Sc-Ir-Ga compound ScIr₂Ga₄ [R3̄m], (0001) surface, film 13.8 angstroms in thickness by r2SCAN+D3(BJ)+SOC => density of states within about 0.2 eV of the Fermi energy 0.490 states/eV per atom
iron aluminum germanide (Fe₃AlGe) [R3̄m], (101̄1) surface, film 4.2 angstroms in thickness by HISS => magnetic moment per atom 1.69 μB/atom
AtCaF [P4/nmm] by HSE06+D3 => mean atomic volume 26.1 Å3/atom
barium copper hafnium selenide (BaCu₂HfSe₄) [I222], (100) surface, film 12.6 angstroms in thickness by r2SCAN+SOC (remark: doubtful: it includes the strain energy of another functional's geometry) => surface energy per unit area 0.44 J m⁻²
zirconium sulfide (ZrS₃) [P2₁/m], substitutional vanadium impurity at the Zr site, substituted fraction x = 1/8 by GW (G₀W₀@r2SCAN) => calculated width of the largest electronic gap close to E_F 1.371 eV, calculated HOMO-LUMO energy gap ΔE_HL 1.371 eV; vs observed: undoped ZrS3 (P21/m): band gap = 2.0 eV (roughly, at an unstated temperature)
Ca3Ag3As2Sb [P-62m] by DFT-PBEsol => E_f -0.79 eV atom⁻¹
Hf₂S₄Se₂Zr [Cm], 2D slab, 2-layer by HISS+SOC (remark: doubtful) => electron affinity (EA) 4.95 eV
Bi₂Br₂MgMnS₄ [C2/m], substitutional As impurity at the S site (4-fold site), substituted fraction x = 1/12 by PBEsol+DMFT (remark: not the ground state) => highest long-lived on-site d-electron moment in the paramagnetic (PM) phase 4.801 Bohr magnetons, largest instantaneous d-shell magnetic moment 4.822 Bohr magnetons
beryllium zinc telluride (BeZnTe₂) [Pmc2₁], (010) surface, film 14.3 angstroms in thickness by DFT-r2SCAN => calculated lowest direct bandgap 2.369 eV
LaPdZnGe2 [I-4m2], (100) surface, 8.4 Å film by DFT-PBEsol => surface energy per unit area 1.35 J m⁻²
Rh-Sn compound RhSn₂ [I4/mcm], (101) surface, film 6.4 angstroms in thickness by DFT-HSE06 => calculated E_g 0.00 eV; vs observed: bulk RhSn2 (C16, I4/mcm): band gap = 0 eV (a metal, no gap)
silver tin selenide (Ag₂SnSe₃) [Fdd2], (010) surface, film 6.4 angstroms in thickness by DFT-PBEsol => electron affinity (EA) 5.13 eV
La-Pd-Ti-Sn compound La₂Pd₃TiSn₄ [C222], substitutional In impurity at the Sn site (site 2 of 3), substituted fraction x = 1/12 by r2SCAN+SOC => density of states within about 0.4 eV of the Fermi energy 0.517 states/eV per atom
zinc selenide (ZnSe) [R3m], neutral Zn monovacancy (site 2 of 4), 32-atom host supercell by DFT-r2SCAN => calculated width of the largest electronic gap close to E_F 1.867 eV, calculated HOMO-LUMO energy gap ΔE_HL 0.000 eV; vs observed: undoped ZnSe (cubic, F-43m): band gap = 2.67 eV (300 K)
Cr-Ir compound CrIr₂ [Cmcm], (001) surface, film 6.4 angstroms in thickness by DFT-r2SCAN => density of states within about 0.2 eV of the Fermi energy 0.856 states/eV per atom
K2NiF4-type Ca₂O₄Si, substitutional Ag impurity at the Ca site, substituted fraction x = 1/10 by DFT-PBEsol => substitutional energy 7.48 eV